First-principles data

Task: estimate the HLE17 result for orthorhombic AgI₂Rb₃ (Immm, No. 71).
Answer: computed minimum direct band gap 2.610 eV

Task: estimate the B1WC result for In4AlN5 (Imm2) (+1.2% uniaxial strain along [010]).
Answer: computed minimum direct band gap 0.973 eV

In the lab, LiInS2 (orthorhombic, Pna21) shows a band gap of 3.57 eV (direct).
Q: What does HSE06 hybrid DFT give for rhombohedral lithium indium sulfide (LiInS₂) (R-3m, No. 166)?
A: The computed minimum direct band gap is 2.885 eV.

In the lab, Cd0.75Hg0.25Te (alloy, F-43m) shows an optical gap of 1.15 eV (film, electrodeposited as x = 0.72, annealed at 300 C with Hg loss, optical absorption).
Task: estimate the DD-RSH-CAM result for HgCd3Te4 (Amm2) (on the lattice of HgZn3Te4).
Answer: computed minimum direct band gap 1.620 eV

Task: estimate the SCAN+rVV10 result for ZrSn2S5Se (P3m1) (-0.8% biaxial strain in the (0001) plane).
Answer: computed minimum direct band gap 1.402 eV

Task: estimate the CAM-B3LYP result for monoclinic CaMgSe₃Sr (C2/c, No. 15).
Answer: computed minimum direct band gap 5.818 eV

Task: estimate the sX-LDA result for LaYO2Te (I4mm).
Answer: computed minimum direct band gap 2.679 eV

Measurements on Ag2S4SiZn (monoclinic, Pc) find a band gap of 3.28 eV (direct).
Task: estimate the HSE06 hybrid DFT result for stannite Ag₂S₄SiZn.
Answer: computed minimum direct band gap 2.512 eV

Task: estimate the N12-SX result for tetragonal CaLiN (P4₂/mmc, No. 131).
Answer: computed minimum direct band gap 2.402 eV

Task: estimate the HISS result for orthorhombic Al₂La₂O₂SSe₃ (Pmc2₁, No. 26).
Answer: computed minimum direct band gap 2.893 eV, orientationally averaged effective hole mass (harmonic average) 0.490 m_e, VRH shear modulus G 44.16 GPa, Young's modulus E in the Hill approximation 112.4 GPa, Poisson's ratio (Hill) 0.273 and polycrystalline longitudinal sound velocity 5.105 km/s

Q: What does r2SCAN meta-GGA give for rhombohedral AlRbSe₂ (R-3m, No. 166)?
A: The computed minimum direct band gap is 2.497 eV.

Q: What does HSE06 hybrid DFT give for rhombohedral As₃GaIn₄P₂ (R3m, No. 160) (under an applied pressure of 1 GPa)?
A: The computed minimum direct band gap is 0.611 eV.

Task: estimate the WC result for cubic AuGaHf (F-43m, No. 216) ((001) in-plane biaxial strain of +2%).
Answer: computed minimum direct band gap 0.693 eV

Experimentally, BaHfN2 (P4/nmm) has a smallest direct gap of 2.18 eV (298 K, diffuse reflectance).
Q: What does sX-LDA give for BaHfN2 (P4/nmm)?
A: The computed minimum direct band gap is 1.799 eV.

Q: What does DD-r2SCANH give for LaAt3 (Cmcm)?
A: The computed minimum direct band gap is 2.822 eV.

Q: What does DFT (PBEsol) give for SrO2 (Cmcm)?
A: The computed minimum direct band gap is 2.887 eV.

Task: estimate the SCAN result for tetragonal Al₄N₃P (I-42m, No. 121).
Answer: computed minimum direct band gap 1.729 eV

Q: What does GW (G₀W₀@r2SCAN) give for rhombohedral AlN₅Sc₂Y₂ (R3m, No. 160)?
A: The computed minimum direct band gap is 1.802 eV.

Task: estimate the DFT (PBEsol) result for tetragonal Br₅Fr₂NbSe (I4mm, No. 107).
Answer: computed minimum direct band gap 1.342 eV

Task: estimate the DFT (PBEsol) result for tetragonal cadmium diarsenide (CdAs₂) (I4₁22, No. 98) (uniaxial [110] strain of -1.6%).
Answer: computed minimum direct band gap 0.778 eV

Task: estimate the TASK result for LiHg2AlSe4 (I-4) (+3% biaxial strain in the (110) plane, other dimensions held).
Answer: computed minimum direct band gap 1.840 eV

Task: estimate the HSE06 hybrid DFT result for BaPbF6 (R-3m).
Answer: computed minimum direct band gap 5.306 eV

Q: What does DFT (PBEsol) give for monoclinic HgMgS₃Zn (Cm, No. 8)?
A: The computed minimum direct band gap is 1.288 eV.

Task: estimate the DFT (PBEsol) result for tetragonal ordered AlAs₀.₂Sb₀.₈ (I-4m2, No. 119).
Answer: computed minimum direct band gap 0.879 eV